Crystal, Space group, System, Functional, Formation energy per atom [eV/atom], measured
orthorhombic VO, Pmmn, -, r2SCAN+U, -2.12, "VO (NaCl type, Fm-3m): formation enthalpy -431 kJ/mol"
Zn2Ge3O8, P4332, -, HSE06, -1.68, -
triclinic Tm8Pb15GeSb8O48, P1, -, r2SCANh, -2.08, -
monoclinic Al2Te3, Cc, -, r2SCAN, -0.55, "Al2Te3 (phase not stated): formation enthalpy -78 kcal/mol (298 K, combustion microbomb calorimetry)"
ThPdSi, P63mc, -, PBEsol, -0.96, -
monoclinic In8Ba8O19, Cm, -, HSE06, -2.07, -
cubic Ni6Pr3Si2, Im-3m, -, PBEsol, -0.53, -
α-Pt3Nb, -, -, r2SCAN, -0.72, -
Cu3PO4, C2/m, no spin, r2SCANh, -1.32, -
Co4Cd, I4/m, -, r2SCAN, 0.18, -
monoclinic MgAsS3, C2/m, -, r2SCAN+rVV10, -0.70, -
monoclinic Cu4Ba3As4, C2/m, -, r2SCAN, -0.76, -
Zr(HPO4)2, I41cd, -, r2SCAN, -2.44, Zr(HPO4)2 (phase not stated): formation enthalpy -3167.9 kJ/mol (298 K)
trigonal VNiTe2, P-3m1, -, r2SCAN+rVV10, -0.31, -
rhombohedral SnBi2S4, R-3m, -, r2SCAN, -0.40, -
orthorhombic In3SbS2, Pmn21, -, r2SCAN+rVV10, -0.44, -
hexagonal CuY27B53, P-6m2, -, r2SCAN, -0.60, -
orthorhombic NbBa2F8, Pnma, -, r2SCAN, -3.89, -
tetragonal CuHfGeAs, P4/nmm, -, r2SCAN+rVV10, -0.58, -
CrB-type CaSi, Cmcm, -, r2SCAN, -0.61, "formation enthalpy -99.21 kJ/mol (powder, 298 K, Knudsen effusion mass spectrometry and microbalance)"
monoclinic BiLaSr2O6, P21/c, -, r2SCAN, -2.59, -
monoclinic RuSi15B8P8, C2, -, r2SCAN, -0.17, -
rhombohedral Sr2AsBr, R-3m, -, r2SCANh, -1.88, -
tetragonal ordered MgPd5Sb0.875P0.125, I4/mmm, -, r2SCAN, -0.51, -